Calculated properties

LDA run on Mn5SeTe4 in I-4m2, ferromagnetically ordered finished: net spin moment = 2.34 μB/atom
vdW-DF-cx run on Hf2Nb2WC5 in R3m, (0001) plane strained biaxially by -0.8% finished: average DOS within approximately ±0.2 eV of the Fermi level = 0.268 states/eV per atom
TM run on SrCu2GeS4 in I-42m finished: calculated band gap E_g = 0.65 eV; vs experiment: SrCu2GeS4 (trigonal): band gap = 2.8 eV
HSE06 run on HfTi2C2 in P3m1, 5 GPa finished: calculated band gap E_g = 0.00 eV
SevenNet-l3i5 (machine-learned potential) run on Cd2SiO4 in Pbam finished: Voigt–Reuss–Hill shear modulus = 56.56 GPa, modulus of elasticity (Hill average) = 153.1 GPa, Poisson's ratio ν_H in the Hill approximation = 0.354, polycrystalline longitudinal elastic wave velocity v_l = 6.124 km/s, transverse acoustic velocity v_T in polycrystalline form = 2.914 km/s, θ_D^el = 435.1 K
PBEsol run on K2AgAuO2 in C2/m finished: lowest zone-centre optic mode frequency (negative when imaginary) = 57.64 cm⁻¹
rev-vdW-DF2 run on GeSe in Pmma finished: power reflection coefficient at 589 nm = 26.15 %, refractive index n (λ = 589 nm) = 3.013, k at 589 nm = 0.463, refractive index n (λ = 193 nm) = 1.186, k at 193 nm = 2.067; vs experiment: GeSe (Pnma): refractive index = 4.25 (at 589 nm)
PET-MAD-S 1.6 (machine-learned potential) run on AuIn in P21/m finished: incompressibility = 75 GPa
HSE06 run on Pd3Cu7 in C2/m, -2.4% axial strain in the [001] direction finished: calculated band gap E_g = 0.00 eV
GW (G0W0 from PBEsol) run on beta-cristobalite-type GeO2 in I-42d finished: calculated smallest direct gap = 6.702 eV; vs experiment: GeO2 (rutile, P42/mnm): band gap = 4.68 eV
MS0 run on Ti6In2O in Fm-3m (remark: doubtful: it includes the strain energy of another functional's geometry) finished: energy difference ΔE with respect to the P-3m1 phase = 13.91 meV per atom
PBEsol run on MgLaYAl in P-43m finished: average DOS within approximately ±0.4 eV of the Fermi level = 0.780 states/eV per atom, Voigt–Reuss–Hill shear modulus = 27.99 GPa, modulus of elasticity (Hill average) = 70.34 GPa, max. Γ phonon freq. (computed cell) = 241.8 cm⁻¹, relative energy E_rel (reference: F-43m ordering) = 17.16 meV per atom, Poisson's ratio ν_H in the Hill approximation = 0.257
PBEsol run on W2P3 in C2/m, constrained to the W2As3 lattice finished: average DOS within approximately ±0.2 eV of the Fermi level = 0.370 states/eV per atom
HSE06 run on Mg2NiGa3 in R-3m (remark: doubtful: it includes the strain energy of another functional's geometry) finished: E_f = -0.24 eV/atom
PET-MAD-S 1.6 (machine-learned potential) run on HgZn3STe3 in R3m finished: elastic modulus C44 = 19.31 GPa, Poisson's ratio ν_H in the Hill approximation = 0.314, polycrystalline longitudinal elastic wave velocity v_l = 3.520 km/s, transverse acoustic velocity v_T in polycrystalline form = 1.832 km/s, θ_D^el = 201.5 K
SevenNet-0 (machine-learned potential) run on BaAl2SnO6 in P4/mmm (remark: without LO-TO splitting) finished: highest Γ-point phonon frequency = 775 cm⁻¹
PBEsol run on Fe2NiPdTe8 in C2/m finished: cell volume per atom = 22.4 Å3/atom
PBEsol run on W2CoPt9 in P4/mmm finished: incompressibility = 287 GPa
vdW-DF run on GaBr2I in C2/m finished: m_e* = 1.38 m_e
vdW-DF-cx run on AgIrS2 in P-3m1 finished: E_f = -0.27 eV/atom
PET-OMat-S (machine-learned potential) run on MgZn5Se2Te4 in P3m1, +2.25% uniaxial strain along [1-100] finished: E_strain = 2.447 meV per atom, uniaxial stress (+ tensile, − compressive) = 1.218 GPa
LDA run on Sb3Ga2N5 in I-4m2 finished: average DOS within approximately ±0.2 eV of the Fermi level = 0.221 states/eV per atom
rVV10 run on C6H8Br4Hg2N2 in P-1, constrained to the C6H8Cl4Hg2N2 lattice finished: m_e* = 0.95 m_e
r2SCAN run on Ca3SnHf2O9 in P4/mmm, at 1.5 GPa finished: calculated smallest direct gap = 4.388 eV
TASK run on MoTlOCl4 in C2 (remark: doubtful) finished: m_e* = 4.00 m_e
PBEsol run on Fe2NiB in I-4 finished: average DOS within approximately ±0.4 eV of the Fermi level = 0.935 states/eV per atom, near-E_F spin polarization = -16.59 %, largest on-site spin moment = 1.861 μ_B
HSE06 run on MnFe3Co3 in Fmm2, +2.4% axial strain in the [010] direction finished: average DOS within approximately ±0.2 eV of the Fermi level = 0.299 states/eV per atom, near-E_F spin polarization = -22.08 %, largest on-site spin moment = 3.805 μ_B
BEEF-vdW run on Co3Pt in I4/mmm, -1.5% axial strain in the [001] direction finished: average DOS within approximately ±0.2 eV of the Fermi level = 1.079 states/eV per atom, near-E_F spin polarization = -76.03 %, largest on-site spin moment = 1.765 μ_B
BLYP+D3(BJ) run on Zn3SSeTe in Imm2 finished: lowest zone-centre optic mode frequency (negative when imaginary) = 41.20 cm⁻¹
LDA run on Ni2CuAl in P2/m (remark: doubtful: it includes the strain energy of another functional's geometry) finished: E_f = -0.28 eV/atom; vs experiment: Ni2CuAl (alloy, Pm-3m): formation enthalpy = -155.6 kJ/mol (high-temperature direct reaction calorimetry)
PET-MAD-S 1.6 (machine-learned potential) run on Nb3V2W3 in Immm (remark: without LO-TO splitting) finished: highest Γ-point phonon frequency = 260 cm⁻¹
RS-DDH run on urea phase IV (CH4N2O), 1 GPa finished: calculated smallest direct gap = 9.044 eV